Calculated properties

formula & symmetry & system & observed & theory & remark & result \\
\hline
cubic In$_2$O$_3$ & - & - & thermal conductivity = 15 W/(m K) (single crystal, 300 K) & r²SCAN + Boltzmann transport (3- and 4-phonon and isotope scattering) & not checked against measurements & k$_L$ (T = 200 K) 23.5 W m⁻¹ K⁻¹; k$_L$ (T = 300 K) 13.4 W m⁻¹ K⁻¹; k$_L$ (T = 400 K) 9.65 W m⁻¹ K⁻¹; k$_L$ (T = 600 K) 6.34 W m⁻¹ K⁻¹ \\
3C-SiC & - & B$_\text{i}$ center, charge +1, defect conc. 1E20 cm-3, w/o free-carrier scattering & - & r²SCAN + T-matrix and Boltzmann transport & this method missed its lab check on dopants that give free carriers; the defect's scattering is probably a little low; may not be converged in the phonon mesh & k$_L$ (T = 200 K) 496 W m⁻¹ K⁻¹; k$_L$ (T = 400 K) 224 W m⁻¹ K⁻¹; k$_L$ (T = 600 K) 150 W m⁻¹ K⁻¹ \\
α-Al2O3 & R-3c & interstitial C, charge +4, no free-carrier scattering, 1e20 defects/cm³, averaged over directions & - & HSE06 (partly with r²SCAN force constants) + T-matrix and Boltzmann transport & the same calculation in r2SCAN missed its lab check on dopants that give free carriers; the defect's scattering is probably a little low & k$_L$ (T = 200 K) 46.6 W m⁻¹ K⁻¹; k$_L$ (T = 400 K) 20.5 W m⁻¹ K⁻¹; k$_L$ (T = 600 K) 14.1 W m⁻¹ K⁻¹ \\
cubic AlAs & - & O$_\text{As}$ center, 1E20 defects/cm3 of charge +1, O relaxes away from the ideal site, phonon scattering by carriers not included & - & HSE06 (partly with r²SCAN force constants) + T-matrix and Boltzmann transport & the same calculation in r2SCAN missed its lab check on dopants that give free carriers; the defect's scattering is probably a little low & k$_L$ (T = 200 K) 43.4 W m⁻¹ K⁻¹; k$_L$ (T = 400 K) 26.5 W m⁻¹ K⁻¹; k$_L$ (T = 600 K) 19.9 W m⁻¹ K⁻¹ \\
beta-Si$_3$N$_4$ & - & Ca$_\text{Si}$ center, defect charge -2, conc. 1E20 cm-3, w/o free-carrier scattering, directional avg. & - & PBEsol (partly with r²SCAN force constants) + T-matrix and Boltzmann transport & the same calculation in r2SCAN missed its lab check on dopants that give free carriers; the defect's scattering is probably a little low; this method makes the pure crystal's conductivity far too high & k$_L$ (T = 200 K) 60.5 W m⁻¹ K⁻¹; k$_L$ (T = 400 K) 40.6 W m⁻¹ K⁻¹; k$_L$ (T = 600 K) 31.2 W m⁻¹ K⁻¹ \\
ZB InP & - & indium-site erbium, neutral, 1e20 defects/cm³ & - & PBEsol (partly with r²SCAN force constants) + T-matrix and Boltzmann transport & the same calculation in r2SCAN missed its lab check & k$_L$ (T = 200 K) 28.8 W m⁻¹ K⁻¹; k$_L$ (T = 400 K) 15.9 W m⁻¹ K⁻¹; k$_L$ (T = 600 K) 10.7 W m⁻¹ K⁻¹ \\
C & Fd-3m & Ir on C's site, charge +1, no free-carrier scattering, 1e20 defects/cm³ & - & PBEsol (partly with r²SCAN force constants) + T-matrix and Boltzmann transport & the same calculation in r2SCAN missed its lab check on dopants that give free carriers; from a small supercell, whose images affect the defect strongly & k$_L$ (T = 200 K) 515 W m⁻¹ K⁻¹; k$_L$ (T = 400 K) 468 W m⁻¹ K⁻¹; k$_L$ (T = 600 K) 420 W m⁻¹ K⁻¹ \\
cubic BAs & F$\bar{4}$3m & Cl$_\text{As}$ center, neutral charge state, spin moment 2 μ$_B$, defect density 1×10²⁰ cm⁻³ & - & r²SCAN + T-matrix and Boltzmann transport & this method missed its lab check; leaves out scattering by the defect's spin or reorientation & k$_L$ (T = 200 K) 177 W m⁻¹ K⁻¹; k$_L$ (T = 400 K) 112 W m⁻¹ K⁻¹; k$_L$ (T = 600 K) 90.2 W m⁻¹ K⁻¹ \\
rock-salt MgO & - & P$_\text{O}$ center, neutral charge state, 1 unpaired electron, defect concentration 1 × 10²⁰ cm⁻³ & - & HSE06 (partly with r²SCAN force constants) + T-matrix and Boltzmann transport & the same calculation in r2SCAN missed its lab check; leaves out scattering by the defect's spin or reorientation; the change in the bonds probably reaches beyond the atoms calculated & k$_L$ (T = 200 K) 48.1 W m⁻¹ K⁻¹; k$_L$ (T = 400 K) 27.6 W m⁻¹ K⁻¹; k$_L$ (T = 600 K) 19.1 W m⁻¹ K⁻¹ \\
monoclinic Ga$_2$O$_3$ & - & V_O, O site (CN = 3, two octahedral Ga neighbors), defect charge +2, defect density 1e20 cm^-3, carrier scattering of phonons excluded, mean over crystal directions & - & r²SCAN + T-matrix and Boltzmann transport & this method missed its lab check on dopants that give free carriers; the defect's scattering is probably a little low; a lower structure may have been missed; this charge state may not be the stable one & k$_L$ (T = 200 K) 18.2 W m⁻¹ K⁻¹; k$_L$ (T = 400 K) 10.0 W m⁻¹ K⁻¹; k$_L$ (T = 600 K) 7.06 W m⁻¹ K⁻¹ \\
zinc-blende BN & - & H$_\text{N}$ center, charge state -2, off-site H (interstitial–vacancy-like), free-carrier scattering neglected, defect concentration 1×10²⁰ cm⁻³ & - & HSE06 (partly with r²SCAN force constants) + T-matrix and Boltzmann transport & the same calculation in r2SCAN missed its lab check on dopants that give free carriers; the defect's scattering is probably a little low; from a small supercell, whose images affect the defect strongly & k$_L$ (T = 200 K) 670 W m⁻¹ K⁻¹; k$_L$ (T = 400 K) 309 W m⁻¹ K⁻¹; k$_L$ (T = 600 K) 254 W m⁻¹ K⁻¹ \\
GaInZnO$_4$ & R3m & Er$_\text{Ga}$ center, ordered model, q = 0, defect density 1e20 cm⁻³, orientational average & - & PBEsol (partly with r²SCAN force constants) + T-matrix and Boltzmann transport & the same calculation in r2SCAN missed its lab check; the real, disordered material conducts heat much less well & k$_L$ (T = 200 K) 30.6 W m⁻¹ K⁻¹; k$_L$ (T = 400 K) 13.9 W m⁻¹ K⁻¹; k$_L$ (T = 600 K) 9.02 W m⁻¹ K⁻¹ \\
alpha-BeO & - & In$_\text{Be}$ center, defect charge -1, conc. 1E20 cm-3, w/o free-carrier scattering, directional avg. & - & r²SCAN + T-matrix and Boltzmann transport & this method missed its lab check on dopants that give free carriers; the defect's scattering is probably a little low & k$_L$ (T = 200 K) 114 W m⁻¹ K⁻¹; k$_L$ (T = 400 K) 89.3 W m⁻¹ K⁻¹; k$_L$ (T = 600 K) 70.5 W m⁻¹ K⁻¹ \\
zinc-blende GaAs & F-43m & Zn on Ga's site, charge -1, no free-carrier scattering, 1e20 defects/cm³ & - & PBEsol (partly with r²SCAN force constants) + T-matrix and Boltzmann transport & the same calculation in r2SCAN missed its lab check on dopants that give free carriers; the defect's scattering is probably a little low; the change in the bonds probably reaches beyond the atoms calculated & k$_L$ (T = 200 K) 52.5 W m⁻¹ K⁻¹; k$_L$ (T = 400 K) 24.1 W m⁻¹ K⁻¹; k$_L$ (T = 600 K) 15.1 W m⁻¹ K⁻¹ \\
zinc-blende GaSb & F$\bar{4}$3m & P$_\text{Ga}$ center, charge q = 0, n$_{def}$ = 1×10²⁰ cm⁻³ & - & r²SCAN + T-matrix and Boltzmann transport & this method missed its lab check; rough, as its electronic state depends on the k-points & k$_L$ (T = 200 K) 15.8 W m⁻¹ K⁻¹; k$_L$ (T = 400 K) 9.71 W m⁻¹ K⁻¹; k$_L$ (T = 600 K) 7.03 W m⁻¹ K⁻¹ \\
monoclinic HfO$_2$ & P2$_1$/c & V_O, orientation-averaged, tetracoordinated oxygen site, charge-neutral, 1×10²⁶ defects/m³ & - & PBEsol (partly with r²SCAN force constants) + T-matrix and Boltzmann transport & the same calculation in r2SCAN missed its lab check; the host's anharmonic force constants fit less well than usual; a lower structure may have been missed; this charge state may not be the stable one & k$_L$ (T = 200 K) 19.9 W m⁻¹ K⁻¹; k$_L$ (T = 400 K) 9.13 W m⁻¹ K⁻¹; k$_L$ (T = 600 K) 6.14 W m⁻¹ K⁻¹ \\